InIrRuTi (space group F-43m, no. 216) by r2SCAN => average volume per atom 16 Å3/atom
NaScS2 (space group R-3m, no. 166) by HSE06 => E_f -1.9 eV per atom
Ni2Pt3Co3 (space group Fmmm, no. 69) by r2SCAN => crystallographic density Dx 14.31 g/cc, average nearest-neighbor distance 2.592 Å, a-axis length 7.084 Å, cell parameter along the b axis 7.573 Å, unit cell dimension c 7.608 Å, average distance from Co to its 12 nearest neighbors 2.625 Å
ordered NaGaS1.5Se0.5 (space group C2, no. 5) by PET-OMAD-S (machine-learned potential) => lowest optical-branch frequency at the BZ center (negative for an imaginary mode) 65.12 cm⁻¹
Rb2AuF (space group Cmcm) by HSE06 (remark: without LO-TO splitting) => highest-frequency Γ mode without LO–TO splitting 231 cm⁻¹
GaSrNaF6 (space group P312, no. 149) by HSE06 => lowest optical-branch frequency at the BZ center (negative for an imaginary mode) 65.94 cm⁻¹
antiperovskite AlGd3C, (001) biaxial strain, ε = -1.2% by HSE06 => average volume per atom 24 Å3/atom
NaAsCO (space group R-3) by r2SCAN => average electron effective mass 0.58 mₑ
Nb4N2SnS (space group P-6m2, no. 187) by HSE12+SOC => calculated band gap Eg 0.0 eV
RhRu7 (space group Cmm2, no. 35) by PET-MAD-S 1.6 (machine-learned potential) => E_f 0.0 eV per atom
HfAg2BaSe3S (space group P1, no. 1) by HSE06 (remark: doubtful: it includes the strain energy of another functional's geometry) => E_f -1.2 eV per atom
PbNi5 (space group R32, no. 155), in the Pd5Pb lattice by PBEsol (remark: without LO-TO splitting) => highest-frequency Γ mode without LO–TO splitting 150 cm⁻¹
MoCdSr2O6 (space group I4/m, no. 87) by HSE12 => calculated minimum vertical band gap 4.252 eV
ordered Cd2PdGa0.5Al0.5 (space group P-6m2, no. 187) by PBEsol => stiffness matrix element C33 168.2 GPa, stiffness matrix element C44 47.50 GPa, νH 0.302, longitudinal sound speed in the polycrystalline material 4.379 km/s, polycrystalline transverse sound velocity 2.333 km/s, elastic Debye temperature θD 296.2 K
Sc2AgZn (space group P4/mmm) by PBEsol => calculated band gap Eg 0.0 eV
ordered Ge0.25Si0.75O2 (space group Pmmm, no. 47) by r²SCAN+rVV10 => average volume per atom 8 Å3/atom
AuNa4Br3 (space group Cmmm, no. 65) by r2SCAN => reciprocal of the direction-averaged inverse hole effective mass 0.821 mₑ
GeSi5 (space group Imm2, no. 44), uniaxial strain ∥ [001]: +1% by GFN1-xTB (tight binding) => average volume per atom 22 Å3/atom
HgTe (space group P42/mnm, no. 136), (001) biaxial strain, ε = +1% by optPBE-vdW => average volume per atom 40 Å3/atom; vs experiment: unstrained HgTe (F-43m): volume = 34.01 Å³/atom (diffraction)
PbSi2CGe2 (space group P3m1, no. 156) by HISS => K0 94 GPa
CsLiCdSe2 (space group I-4m2) by PET-OMat-S (machine-learned potential) => stiffness matrix element C44 8.73 GPa, νH 0.263, longitudinal sound speed in the polycrystalline material 2.804 km/s, polycrystalline transverse sound velocity 1.590 km/s, elastic Debye temperature θD 170.1 K
CuAu2SiTe4 (space group I-4, no. 82) by r2SCAN => average volume per atom 28 Å3/atom
Ti2LaKO6 (space group Imm2, no. 44) by HSE06 => average volume per atom 12 Å3/atom
Na2LiAg3C6 (space group R32) by PBEsol => average volume per atom 20 Å3/atom
HfSiO4 (space group I41/amd) by r2SCAN => a-axis length 6.582 Å, unit cell dimension c 5.972 Å, crystallographic density Dx 6.947 g/cc, average nearest-neighbor distance 1.705 Å; vs experiment: a = 6.572, c = 5.963 Å (zircon), density = 6.97 g/cm³ (zircon type (hafnon), synthetic)
ordered MgS0.5Te0.5 (space group R3m, no. 160), (0001) biaxial strain, ε = +3% by HSE06 => calculated minimum vertical band gap 2.444 eV
Li3CrMo2O6 (space group C2/m) by PBEsol (remark: not the ground state; doubtful) => average volume per atom 9 Å3/atom
AgPtCd6 (space group Amm2, no. 38) by r2SCAN => E_f -0.2 eV per atom
PtPdIr8 (space group P4/m, no. 83) by LDA => N(E) within ~0.2 eV of EF 1.103 states/eV per atom
Pb2TaCGe2 (space group I-4m2, no. 119) by r2SCAN (remark: without LO-TO splitting) => highest-frequency Γ mode without LO–TO splitting 500 cm⁻¹
SeO2 (space group P212121, no. 19) by TASK => calculated band gap Eg 4.2 eV
LiZrRuSb (space group F-43m) by SCAN+rVV10 => average volume per atom 16 Å3/atom